{"compound": "L12 AlZr3", "method": "r2SCAN+D4", "formation energy [eV/atom]": -0.31}
{"compound": "VCu2RbS4", "space_group": "Ama2", "method": "revPBE", "formation energy [eV/atom]": -0.82}
{"compound": "orthorhombic CaZrO3", "space_group": "Pnma", "method": "RPBE", "formation energy [eV/atom]": -3.12, "experiment": "formation enthalpy -1765.2 kJ/mol, or -3.6591 eV/atom (298 K)"}
{"compound": "CsCl-type ruthenium aluminide", "method": "LAK", "formation energy [eV/atom]": -0.75, "experiment": "formation enthalpy -109 kJ/mol (calorimetry)"}
{"compound": "CdI2-type germanium diiodide", "method": "BLYP", "remark": "it relaxed far from the starting structure", "formation energy [eV/atom]": -0.36, "experiment": "formation enthalpy -77.83 kJ/mol, or -0.2689 eV/atom (powder, 298 K, solution calorimetry)"}
{"compound": "ZnAs", "space_group": "Pbca", "method": "rVV10", "formation energy [eV/atom]": -0.12}
{"compound": "ilmenite nickel titanate", "space_group": "R-3", "method": "PBE0", "formation energy [eV/atom]": -2.55, "experiment": "formation enthalpy -287.35 kcal/mol (298 K)"}
{"compound": "L12 FeNi3", "space_group": "Pm-3m", "method": "r2SCAN+D4", "formation energy [eV/atom]": -0.13}